DFT (PBEsol) gives SrNiRuGe2 in I-4m2 a basal-plane ρλ of 20.87 10⁻¹⁶ Ω m², a c-axis resistivity–mean free path product of 16.15 10⁻¹⁶ Ω m², a Poisson's ratio (Voigt–Reuss–Hill average) of 0.236, a longitudinal acoustic velocity (polycrystalline average) of 4.787 km s⁻¹, a polycrystalline shear wave velocity of 2.813 km s⁻¹ and a Debye temperature from elastic wave velocities of 354.4 K.

Measurements on unstrained GeO2 (P42/mnm) find a volume of 9.21 Å³/atom (diffraction). DFT-LDA predicts that rutile germanium dioxide (-2% uniaxial strain along [110]) has an average volume per atom of 9.0 A^3/atom.